Computed values

Crystal & Space group & Case & Theory & Remark & Result & lab value \\
\hline
Co$_{9}$FeMnPt & P3m1 & - & MACE-MPA-0 (machine-learned potential) & - & formation energy 0.01 eV/atom & - \\
Ti3W9Al4 & C2 & -0.8% biaxial strain in the (001) plane & EAM (force field) & - & volume 16.9 Å³/atom & - \\
MoSeTe & - & sheet, +3% biaxial strain in its plane & DFT-r2SCAN & doubtful & electron affinity 4.61 eV & - \\
CdPbTe$_{2}$ & R-3m & +1.5% isotropic strain within the (0001) plane & DFT-PBEsol & - & energy relative to the unstrained cell 2.456 meV/atom; mean in-plane stress, positive in tension 0.930 GPa & - \\
AlGa$_{2}$O$_{6}$Sc & P1 & +1% isotropic strain within the (100) plane & PBE0+D3(BJ)-ATM & - & calculated smallest direct gap 5.746 eV & - \\
AgCu$_{5}$I$_{6}$ & Pm & +1.5% uniaxial deformation along [010], cell otherwise fixed & HSE06+D3(BJ) & - & calculated band gap 2.47 eV & - \\
Cd$_{7}$S$_{6}$Se & R3m & - & PET-OMAD-S (machine-learned potential) & - & lowest optical phonon at the zone centre (negative if imaginary) 20.41 cm⁻¹ & - \\
Li$_{2}$CuO$_{2}$ (lithium cuprate) & C2/c & -1.5% uniaxial strain parallel to [100] & DFT (LDA) & - & lattice constant a 4.637 Å; lattice constant b 9.020 Å; lattice constant c 4.659 Å; density 3.807 g/cm³; mean distance to the nearest neighbour 1.861 Å; shortest distance from Cu to its first shell of neighbours 1.814 Å & unstrained Li2CuO2 (Immm): density 3.68 g/cm³ (single crystal, X-ray diffraction) \\
HfLi$_{8}$O$_{6}$ & R-3 & +1% uniaxial strain parallel to [0001] & GLLB-SC & - & calculated band gap 8.84 eV & - \\
CoRu$_{5}$ & P-3m1 & - & DFT-PBE & - & density of states within about 0.4 eV of the Fermi level 0.978 states/eV per atom; spin polarisation near the Fermi level -5.56 %; largest spin moment on one atom 1.265 μB & - \\
cubic perovskite KTO & - & +2.4% isotropic strain within the (111) plane & DFT-PBE & - & energy relative to the unstrained cell 15.13 meV/atom; mean in-plane stress, positive in tension 7.929 GPa & - \\
HfN$_{4}$NbTi$_{2}$ & P2/m & - & AM05 & - & formation energy -1.89 eV/atom & - \\
MgTiO$_{3}$ (magnesium titanate) & R3m & - & PBEsol+U & - & mean electron effective mass 0.42 m_e & - \\
C$_{2}$SiW & P3m1 & +3% shear deformation between [11-20] and [1-100] & SevenNet-l3i5 (machine-learned potential) & - & energy relative to the unstrained cell 2.295 meV/atom; shear stress 2.114 GPa & - \\
Al$_{10}$MoW & P312 & +1.5% uniaxial deformation along [1-100], cell otherwise fixed & DFT-r2SCAN & - & density of states within about 0.4 eV of the Fermi level 0.171 states/eV per atom; energy relative to the unstrained cell 2.722 meV/atom; uniaxial stress, positive in tension 3.804 GPa & - \\
wurtzite zinc selenide & - & +1% isotropic strain within the (0001) plane & DFT-PBEsol & - & energy relative to the unstrained cell 1.620 meV/atom; mean in-plane stress, positive in tension 1.283 GPa & - \\
NaOH (sodium hydroxide) & Pbcm & - & MACE-MPA-0+D3(BJ) (machine-learned potential) & doubtful: it relaxed to a cell whose proportions differ from the given one's by over 8% & volume 9.9 Å³/atom & NaOH (P21/m): volume 10.98 Å³/atom (diffraction) \\
NiSi$_{8}$Ti$_{7}$ & Cm & -4.5% isotropic strain within the (001) plane & DFT-PBE & - & lattice constant a 9.477 Å; lattice constant b 6.902 Å; lattice constant c 6.960 Å; density 4.512 g/cm³; mean distance to the nearest neighbour 2.397 Å; shortest distance from Si to its first shell of neighbours 2.313 Å & - \\
rhombohedral perovskite lanthanum gallate & - & - & DFT-PBE & - & density 7.006 g/cm³; mean distance to the nearest neighbour 2.086 Å; lattice constant a 5.595 Å; lattice constant c 13.46 Å; mean distance from the La site to its 6 nearest neighbours 2.602 Å & a = 5.543, c = 13.437 Å (trigonal); LaGaO3 (perovskite, Pnma): density 7.208 g/cm³ (from unit-cell volume) \\
Hg$_{2}$SeTe & R3m & - & r2SCAN+rVV10 & - & volume 31.8 Å³/atom & - \\
GeSe (germanium selenide) & - & free-standing 2D crystal, -1% equibiaxial in-plane strain & DFT-PBEsol & - & energy relative to the unstrained cell 2.301 meV/atom; mean in-plane stress, positive in tension -0.799 N/m & - \\
AsIZn$_{2}$ & P3m1 & - & PET-OMat-S (machine-learned potential) & - & volume 24.7 Å³/atom & - \\
rock-salt ZrN & Fm-3m & - & DFT-r2SCAN & - & volume 12.1 Å³/atom & volume 11.99 Å³/atom (diffraction) \\
Al2AsSb & P-4m2 & +1% uniaxial strain along [110] & DFT-PBE & - & energy relative to the unstrained cell 0.545 meV/atom; uniaxial stress, positive in tension 0.655 GPa & - \\
Ti2Si3C5 & R3m & +3% biaxial strain in the (0001) plane & DFT-PBE & - & calculated smallest direct gap 1.429 eV & - \\
Au$_{4}$FN & P-43m & at 5 GPa & PET-MAD-S 1.6 (machine-learned potential) & without LO-TO splitting & highest zone-center phonon frequency 703 cm-1 & - \\
BiFe & Cmcm & - & DFT-PBEsol & not the ground state & volume 19.3 Å³/atom & - \\
CoNiSi$_{4}$ & P4/mmm & +1.5% uniaxial strain parallel to [100] & DFT-PBE & - & volume 13.1 Å³/atom & - \\
Ge$_{2}$NiPd & Pmn2$_{1}$ & - & DFT-PBE & - & density of states within about 0.2 eV of the Fermi level 0.345 states/eV per atom & - \\
Fe$_{2}$O$_{6}$SrZr & Imm2 & (001) plane strained biaxially by +1%, remaining dimensions unchanged & DFT-PBEsol & - & mean distance to the nearest neighbour 1.993 Å; shortest distance from Fe to its first shell of neighbours 1.873 Å; longest distance from Fe to its first shell of neighbours 2.103 Å & - \\
w-boron nitride & P6$_{3}$mc & - & MS2 & - & calculated smallest direct gap 8.951 eV & BN (hexagonal (layered), P63/mmc): smallest direct gap 6.42 eV (film, 300 K, photocurrent excitation spectroscopy) \\
NiSb$_{3}$ & Im-3 & - & DFT-r2SCAN & - & volume 24.2 Å³/atom & - \\